Calculated properties

DFT (r2SCAN) gives ordered Cs₂Te₀.₅Se₀.₅ (space group P4/mmm, no. 123) a cell volume per atom of 54.9 Å^3/atom.
PET-OMAD-S (machine-learned potential) predicts that SrCuSeF (space group P4/nmm, no. 129) has a cell volume per atom of 17.5 Å^3/atom. Experiment gives it a volume of 18.25 Å³/atom (diffraction).
rev-vdW-DF2 gives Zr₂SSe₂Te (space group P3m1, no. 156) a cell volume per atom of 26.5 Å^3/atom.
PET-MAD-S 1.6 (machine-learned potential) gives RaGaO₆I (space group P312, no. 149) a cell volume per atom of 15.4 Å^3/atom.
HSE06+D3(BJ) predicts that AgCdI₃ (space group C2/m, no. 12) has a cell volume per atom of 33.2 Å^3/atom.
DFT (r2SCAN) predicts that HfSi5C6 (space group R3) (+3% biaxial strain in the (0001) plane) has a cell volume per atom of 11.6 Å^3/atom.
MACE-MPA-0 (machine-learned potential) gives ordered GeTe₁.₇₅Se₀.₂₅ (space group P3m1, no. 156) a cell volume per atom of 27.3 Å^3/atom.
SevenNet-0 (machine-learned potential) gives IrPdO₄ (space group Cmmm, no. 65) (+1.5% biaxial strain in the (001) plane) a cell volume per atom of 11.4 Å^3/atom.